Computed values

* Li₂Be₂PSb (P4mm, no. 99): AK13 mean electronic relative permittivity 8.340, long-wavelength refractive index (mean over directions) 2.888
* wurtzite SiGe (P63mc), +2.4% biaxial strain in the (0001) plane: Tersoff (force field) volume 22.1 Å³ per atom
* BaCuAs (P6₃/mmc, no. 194): PET-OMAD-S (machine-learned potential) elastic constant C44 31.07 GPa, Poisson's ratio (Hill average) 0.242, longitudinal speed of sound in a polycrystal 3.979 km/s, transverse speed of sound in a polycrystal 2.323 km/s, elastic Debye temperature 264.5 K
* BaPt2Zn3 (P6/mmm): PET-MAD-S 1.6 (machine-learned potential) lowest optical phonon at the zone centre (negative if imaginary) 71.01 cm⁻¹
* MnCu₂Ga (Fm-3m, no. 225): PET-OMat-S (machine-learned potential) lowest optical phonon at the zone centre (negative if imaginary) 144.3 cm⁻¹
* Ga₃AlAsSb₃ (Pmm2, no. 25), under biaxial strain of +1.2% in the (100) plane: HSE06 calculated smallest direct gap 0.728 eV, energy relative to the unstrained cell 3.301 meV/atom, mean in-plane stress, positive in tension 1.484 GPa
* Sr₂HfZrO₆ (I4/m, no. 87): LDA (remark: doubtful: it includes the strain energy of another functional's geometry) energy of formation -3.75 eV per atom
* Cd₄Pt₂InAl (P-6m2, no. 187), in the unit cell of Mg₄Pt₂InAl: r2SCAN density of states within about 0.2 eV of the Fermi level 0.224 states/eV per atom
* Mg₂Zr₂Au₂AgZn (P-4m2, no. 115): PBEsol elastic constant C33 141.2 GPa, elastic constant C44 69.17 GPa, Poisson's ratio (Hill average) 0.334, longitudinal speed of sound in a polycrystal 4.330 km/s, transverse speed of sound in a polycrystal 2.162 km/s, elastic Debye temperature 275.4 K
* graphite (C) (P63/mmc), +2% uniaxial strain along [1-100], other dimensions held: rVV10 energy relative to the unstrained cell 10.62 meV/atom, uniaxial stress, positive in tension 19.97 GPa
* YCuTl₅ (P4/mmm, no. 123): r2SCAN volume 25.2 Å³ per atom
* Mg₂Cd₃Se₅ (Cm, no. 8): PET-OMat-S (machine-learned potential) volume 28.7 Å³ per atom
* β-Sn, under biaxial strain of +1.2% in the (100) plane: HSEsol calculated band gap 0.00 eV [expt.: unstrained Sn (I41/amd): band gap 0 eV (a metal, no gap)]
* 2H-WSe₂: r²SCAN+D3(BJ) (remark: without LO-TO splitting) top optical phonon 311 cm⁻¹ [expt.: highest zone-centre phonon 310 cm⁻¹ (resonant Raman scattering)]
* YVO₄ (P2/c, no. 13): HSE06 energy of formation -3.11 eV per atom
* KRb₃Pt₂H₄ (P-4m2, no. 115): LDA calculated band gap 1.72 eV